compound  symmetry  system  method  remark  result  experimental value
(0001) rhombohedral CsHgTeO₃ surface  R3̄m  -  r2SCAN  -  γ_surf 0.18 J m-2  -
orthorhombic gallium chromium oxide (Ga₂CrO₅)  Pnnm  -  r2SCAN+U  -  net spin moment 0.00 μB per atom  -
monoclinic Ba₄Zn₃Fe₂Ge₃O₁₆  P2₁  -  r2SCAN  -  enthalpy of formation -2.24 eV per atom  -
triclinic Al₃NTe₃  P1̄  -  r2SCAN+rVV10  -  net spin moment 0.00 μB per atom  -
tetragonal manganese selenide (Mn₇Se₈)  P4̄m2  -  r2SCAN  -  shear modulus G 8 GPa; elastic modulus (E) 21 GPa  -
monoclinic yttrium iridium oxide (Y₂IrO₅)  C2/m  -  r2SCAN  -  enthalpy of formation -2.72 eV per atom  -
monoclinic titanium tungsten oxide (TiW₂O₆)  P2₁/c  -  r2SCAN  -  mean atomic volume 10.9 Å³/atom  -
orthorhombic CsK₂LiGe₂Si₂  Cmcm  -  HSE06  -  calculated Eg (direct) 1.84 eV; calculated band gap with SOC 1.76 eV  -
rhombohedral yttrium ruthenium gallium antimonide (YRuGaSb₃)  R3m  -  r2SCAN+rVV10  -  ρ 7.14 g/cm³; decomposition energy ΔEd (compound minus competing phases) 340 meV atom⁻¹; atomization energy per atom 4.07 eV per atom; DOS at EF 0.45 per eV per atom  -
tetragonal rubidium lithium manganese telluride (RbLiMnTe₂)  I4̄m2  -  r2SCAN+rVV10  -  shear modulus G 13 GPa; elastic modulus (E) 34 GPa  -
Ga2NbO5  P-1  -  r2SCAN  -  mean atomic volume 11.4 Å³/atom  -
(112̄) monoclinic TlCd₅O(OH)₆F₅ surface  Pm  -  r2SCAN+rVV10  -  γ_surf 0.75 J m-2  -
trigonal BiOI (bismuth oxide iodide)  P3m1  -  r2SCAN+rVV10  -  ρ 7.80 g/cm³; decomposition energy ΔEd (compound minus competing phases) 324 meV atom⁻¹; atomization energy per atom 3.02 eV per atom  BiOI (P4/nmm): density 7.92 g/cm³
triclinic nickel titanium telluride (Ni₃TiTe₅)  P1̄  -  r2SCAN+rVV10  the magnetic order is undecided  max. atomic moment 0.24 μ_B; saturation magnetization 0.02 T; magnitude of the spin polarisation of the Fermi-level density of states 14 %; energy by which FM order is favored over the best competing order -1 meV per magnetic atom  -
triclinic yttrium gold ruthenium oxide (YAuRu₂O₆)  P1  -  r2SCAN  -  ρ 7.45 g/cm³; decomposition energy ΔEd (compound minus competing phases) 93 meV atom⁻¹; atomization energy per atom 5.36 eV per atom; DOS at EF 0.17 per eV per atom  -
monoclinic niobium iron germanide (Nb₇Fe₄Ge₂)  C2/m  -  r2SCAN  -  mean atomic volume 15.3 Å³/atom  -
orthorhombic AuSbS₃  Pbcm  -  r2SCAN+rVV10  -  enthalpy of formation -0.18 eV per atom  -
cubic titanium manganese cobalt silicide (TiMn₄Co₈Si₃)  Pm3̄m  -  r2SCAN  -  max. atomic moment 3.21 μ_B; saturation magnetization 1.29 T; magnitude of the spin polarisation of the Fermi-level density of states 100 %; energy by which FM order is favored over the best competing order 97 meV per magnetic atom  -
tetragonal Ni-Pd-Zn compound Ni₃Pd₄Zn  P4/mmm  -  r2SCAN  -  enthalpy of formation -0.11 eV per atom  -
cubic Nb (niobium metal)  Im3̄m  -  r2SCAN  -  mean atomic volume 18.0 Å³/atom  volume 18.56 Å³/atom (diffraction)
orthorhombic zirconium platinum antimonide (Zr₂PtSb₄)  Cmcm  -  r2SCAN+rVV10  -  net spin moment 0.00 μB per atom  -
cubic hafnium antimonide (HfSb)  P2₁3  -  PBEsol  -  shear modulus G 63 GPa; elastic modulus (E) 161 GPa  -
monoclinic ZrC₂N₄  P2₁/c  -  r2SCAN+rVV10  -  net spin moment 0.00 μB per atom  -
CaFe2O4-type strontium yttrium oxide  -  -  r2SCAN  -  ρ 5.35 g/cm³; decomposition energy ΔEd (compound minus competing phases) -11 meV atom⁻¹; atomization energy per atom 6.68 eV per atom  density 5.28 g/cm³ (polycrystal, 298 K, 98.8% dense, geometric measurement)
tetragonal ordered Sr₀.₅Ca₀.₅S  I4₁/amd  -  r2SCAN  -  net spin moment 0.00 μB per atom  -
monoclinic thallium titanium oxide (Tl₄TiO₄)  C2/m  -  r2SCAN  -  net spin moment 0.00 μB per atom  -
monoclinic MgAl₃GeN₅  Pm  -  r2SCAN  -  net spin moment 0.00 μB per atom  -
orthorhombic scandium chromium germanide (Sc₂Cr₃Ge₄)  Pnma  -  PBEsol  -  enthalpy of formation -0.48 eV per atom  -
Al2MoO5  C2/m  -  r2SCAN  -  enthalpy of formation -2.79 eV per atom  -
hexagonal PdS₂O₇ (palladium(II) disulfate)  P6₃/m  (112̄0) surface plane  r2SCAN+rVV10  perhaps lowered by a distortion  γ_surf 0.09 J m-2  -
monoclinic lanthanum magnesium platinum selenide (La₂MgPtSe₅)  P2₁/c  -  r2SCAN+rVV10  -  ρ 6.48 g/cm³; decomposition energy ΔEd (compound minus competing phases) 62 meV atom⁻¹; atomization energy per atom 4.98 eV per atom  -
Sr3Cu2Tc3O10  P1  transition: Néel  HSE06 fit to orders  -  mean-field Néel temperature T_N from HSE06 energy mapping 1342 K; Curie–Weiss temperature ΘCW from a spin-model fit to HSE06 energies of magnetic orders -1278 K; magnon band width W_mag (HSE06 fit to spin configurations) 253 meV; spin-wave velocity vsw from exchange constants fitted to magnetic orders in HSE06 79.6 km/s  -